DFT results

## MoHg2P2S2 in P3m1
DFT (r2SCAN) results
mean atomic volume: 22.1 Å³/atom

## β-AlCaNaF6
PBE0 results
mean atomic volume: 13.1 Å³/atom
experimental value: volume = 12.95 Å³/atom (diffraction)

## Tc4CoCa3O12 in #6
r2SCAN+U results
mean atomic volume: 11.3 Å³/atom

## TaTlO3 in #46
DFT (r2SCAN) results
mean atomic volume: 15.1 Å³/atom

## AgKO2 in #14
r2SCAN+rVV10 results
mean atomic volume: 14.8 Å³/atom

## OsRuLi4O7 in #1
DFT (r2SCAN) results
mean atomic volume: 10.0 Å³/atom

## K2GeV3O10 in #33
r2SCAN+U results
mean atomic volume: 14.2 Å³/atom

## GeC4F4 in #18
r2SCAN+rVV10 results
mean atomic volume: 11.0 Å³/atom

## germanium difluoride in #19
r2SCAN+rVV10 results
mean atomic volume: 15.2 Å³/atom
experimental value: volume = 16.73 Å³/atom (diffraction)

## potassium carbodiimide in #12
PBE0 results
mean atomic volume: 18.2 Å³/atom

## Pt2LuB in #180
DFT (PBEsol) results
mean atomic volume: 15.5 Å³/atom

## Rb3EuO3 in C2/m
DFT (r2SCAN) results
mean atomic volume: 24.2 Å³/atom

## ScNi2O4 in #88
DFT (r2SCAN) results
mean atomic volume: 9.5 Å³/atom

## aluminium tantalate in #13
DFT (PBE) results
mean atomic volume: 10.3 Å³/atom
experimental value: AlTaO4 (C2/m): volume = 11.73 Å³/atom (diffraction)

## ytterbium chromite in #62
r2SCAN+U results
mean atomic volume: 10.7 Å³/atom

## Cs2ScBr5 in Cmcm
r2SCAN+rVV10 results
mean atomic volume: 38.8 Å³/atom

## MnLa2SiF4 in #129
r2SCAN+U results
mean atomic volume: 15.6 Å³/atom

## VKCl3 in #62
r2SCAN+rVV10 results
mean atomic volume: 24.0 Å³/atom

## Ba2WO5 in Pnma
DFT (r2SCAN) results
mean atomic volume: 15.3 Å³/atom

## GdNa3Br6 in #14
r2SCAN+rVV10 results
mean atomic volume: 28.9 Å³/atom

## Hf2ScB2O in #65
DFT (PBE) results
mean atomic volume: 12.6 Å³/atom

## chromium diboride in #166, no spin
DFT (r2SCAN) results
mean atomic volume: 7.7 Å³/atom
experimental value: CrB2 (P6/mmm): volume = 7.82 Å³/atom (diffraction)

## HgTiB in #194
DFT (r2SCAN) results
mean atomic volume: 14.2 Å³/atom

## SnPt5 in #65
DFT (PBE) results
mean atomic volume: 16.4 Å³/atom

## Rh2BaGe2 in #139
DFT (r2SCAN) results
mean atomic volume: 21.4 Å³/atom

## Ta2GaScO8 in #115
hybrid DFT (HSE06) results
mean atomic volume: 12.6 Å³/atom

## HfSr2O4 in #64
DFT (r2SCAN) results
mean atomic volume: 15.2 Å³/atom

## AgBaP in #194
r2SCAN+rVV10 results
mean atomic volume: 25.7 Å³/atom
experimental value: volume = 25.76 Å³/atom (diffraction)

## silicon dioxide in #122
DFT (PBE) results
mean atomic volume: 11.4 Å³/atom
experimental value: SiO2 (P3121): volume = 12.58 Å³/atom (diffraction)

## Sc2RuTe2 in I-42d
DFT (r2SCAN) results
mean atomic volume: 23.4 Å³/atom

## In3Ni4MnLi2 in #160
DFT (r2SCAN) results
mean atomic volume: 14.2 Å³/atom

## LiTiB4 in P6/mmm
DFT (r2SCAN) results
mean atomic volume: 8.9 Å³/atom